Simulation summary

Crystal  Symmetry  Method  Remark  V/N [Å³ per atom]  expt.
B2 iron monoaluminide  -  HSE  -  13.5  volume 12.32 Å³/atom (diffraction)
CuSO4·5H2O  P-1  RPBE  it relaxed far from the starting structure  11.3  volume 8.55 Å³/atom (295 K, diffraction)
scheelite-type zirconium germanate  -  vdW-DF3-opt2  -  10.6  volume 10.41 Å³/atom (diffraction)
rock salt gadolinium arsenide  -  HSE06+D3  -  24.2  volume 25.08 Å³/atom (diffraction)
trigonal selenium  -  r2SCANh  -  30.0  volume 27.26 Å³/atom (diffraction)
CaCl2-type calcium bromide  Pnnm  MACE-MPA-0 (a learned potential that was trained on PBE), at its own relaxed structure and not DFT's  in space group P4_2/mnm  34.6  volume 32.74 Å³/atom (diffraction)
C15 LaRu2  -  LDA  -  17.9  volume 19.10 Å³/atom (diffraction)
C14 Laves phase NbFe2  P63/mmc  PBE0  -  14.3  -
BaIn2O4  P21/c  HSE06+D3  -  14.3  volume 14.68 Å³/atom (diffraction)
W5B21  P63/m  GGA-PBEsol  -  8.4  -
half-Heusler HfCoSb  F-43m  B3LYP  -  18.8  -
B2 YRh  -  BEEF-vdW  -  20.5  volume 19.77 Å³/atom (diffraction)
Cs2PdSe8  I41/acd  vdW-DF3-opt2  -  32.4  -
Mn3Ta2O8  I41/a  r2SCAN+D4  -  11.8  volume 11.81 Å³/atom (100 K, diffraction)
Fe4O5  Cmcm  HSEsol  -  9.6  volume 9.94 Å³/atom (diffraction)
orpiment (As2S3)  P21/c  r²SCAN  -  25.7  volume 23.38 Å³/atom (diffraction)
ScAg2  I4/mmm  HSE06+D3  -  17.6  -
Heusler Ru2HfSn  -  BEEF-vdW  -  16.8  -
W5Si3-type Cr5Si3  -  rev-vdW-DF2  -  11.6  volume 12.18 Å³/atom (diffraction)
rhombohedral bismuth ferrite  R3c  LDA  -  11.6  volume 12.48 Å³/atom (diffraction)
CZTS  I-4  optB88-vdW  -  20.4  volume 20.02 Å³/atom (293 K, diffraction)
praseodymium arsenide  Fm-3m  r²SCAN  -  28.2  volume 26.96 Å³/atom (diffraction)
HoN  Fm-3m  HSE  -  14.2  volume 14.47 Å³/atom (diffraction)
silver gallium telluride  I-42d  PBE0  -  30.8  volume 29.51 Å³/atom (diffraction)
TlInP2Se6  P-1  r²SCAN  -  28.2  volume 26.06 Å³/atom (175 K, diffraction)
L21 Ru2VGe  -  MACE-MPA-0 (a learned potential that was trained on PBE), at its own relaxed structure and not DFT's  -  13.7  -
lithium borohydride  Pnma  PET-OMat (a learned potential that was trained on PBE), at its own relaxed structure and not DFT's  -  8.8  -
neodymium ditelluride  P4/nmm  GGA-PBE  -  31.1  volume 29.30 Å³/atom (diffraction)
Ti2Ag  I4/mmm  PET-OMATPES (a learned potential that was trained on r2SCAN), at its own relaxed structure and not DFT's  -  17.1  -
chalcopyrite zinc tin arsenide  I-42d  vdW-DF2  -  28.8  volume 25.04 Å³/atom (diffraction)
potassium red bronze (KMo3O9)  -  rVV10  -  13.7  volume 13.59 Å³/atom (diffraction)
Cs2In2(Te4O10)(TeO3)2  P-1  vdW-DF2  -  19.5  volume 17.95 Å³/atom (298 K, diffraction)